Calculated properties

* FeZn2 in Cmcm, no. 63: LDA magnetic moment 0.7 μB/atom
* L12 Mn3Ge in Pm-3m: mBEEF cell volume per atom 12 A^3/atom
* ordered AlP0.75Sb0.25 in R3m, no. 160: PBEsol formation enthalpy -0.4 eV atom⁻¹
* La2AgAl7 in P4mm, no. 99: vdW-DF-C09 formation enthalpy -0.4 eV atom⁻¹
* half-Heusler VCoSn in F-43m: DD-RSH-CAM calculated bandgap energy 0.9 eV
* HfZrGe in P4/nmm, no. 129: HSE06 N(E) within ~0.2 eV of EF 0.554 states/eV per atom
* CsAlS2 in C2/c, no. 15: r2SCAN-L reciprocal of the direction-averaged inverse hole effective mass 2.023 mₑ
* InAu2Sb in R-3m, no. 166, +1.6% uniaxial strain along [1-100]: r2SCAN average Poisson strain -0.738 %
* HfAu5 in P-62m: PET-OMat-S (machine-learned potential) lowest optical phonon frequency at Γ (imaginary shown as negative) 45.91 cm⁻¹
* Ba5Te3SSe in Cm, no. 8: HSE06 average Ba-site bond length (6 nearest neighbors) 3.421 Å
* Si3C in P3m1, no. 156, at 12 GPa: r2SCAN (remark: doubtful: the cell's symmetry or starting geometry may have kept it from a lower structure) N(E) within ~0.4 eV of EF 0.301 states/eV per atom
* TaMoPtNi in Pmmm, no. 47: HSE06 N(E) within ~0.2 eV of EF 0.510 states/eV per atom, average electron speed at the Fermi level 4.891 10⁵ m/s
* Ag4HfTe3S in Cm, no. 8: SevenNet-0+D3(BJ) (machine-learned potential) lowest optical phonon frequency at Γ (imaginary shown as negative) 12.84 cm⁻¹
* SrCo3Ga2 in P6/mmm, no. 191, on the lattice of SrIr3Ga2: r2SCAN magnetic moment 0.7 μB/atom
* LaYO3 in P-3m1, no. 164, -1% uniaxial strain along [0001]: r2SCAN cell length a 3.808 Å, unit-cell edge length c 11.87 Å, ρ_calc 6.148 g cm⁻³, average nearest-neighbor distance ⟨dNN⟩ 2.345 Å, minimum first-shell coordination distance d_min of La 2.310 Å, maximum distance from La to its first-shell neighbors 2.679 Å
* BaHg2 in Imma, no. 74: HSE06 cell volume per atom 32 A^3/atom
* LiAgSO4 in I-4, no. 82: MACE-MPA-0 (machine-learned potential) shear modulus (VRH average) 10.43 GPa, Hill Young's modulus EH 28.80 GPa, elastic stiffness c11 55.51 GPa, elastic stiffness c12 31.42 GPa, elastic stiffness c13 34.78 GPa, elastic stiffness c33 48.74 GPa
* MgAl2ZrO6 in P-3m1: r2SCAN (remark: doubtful) reciprocal of the direction-averaged inverse hole effective mass 2.142 mₑ
* BaSr5SSe3Te2 in Cm, -0.8% uniaxial strain along [100]: PBEsol (remark: without LO-TO splitting) top zone-centre optical mode 189 cm⁻¹
* VInSbF6 in P3, +2% biaxial strain in the (0001) plane, other dimensions held: PBEsol+U+SOC magnetic moment 0.3 μB/atom
* NaLiZnS2 in P3m1, no. 156: HSE06 calculated Eg (direct) 3.120 eV [measured: NaLiZnS2 (alloy, P-3m1): band gap 3.41 eV (UV-Vis transmission)]
* In2GaNSb2 in P3m1, no. 156: HSE06 calculated bandgap energy 0.0 eV
* Zn4Sb2IBr in I-4, no. 82: PET-OMAD-S (machine-learned potential) cell volume per atom 29 A^3/atom
* SnGe4 in R3m, -1.6% uniaxial strain along [0001]: r2SCAN (remark: without LO-TO splitting) top zone-centre optical mode 287 cm⁻¹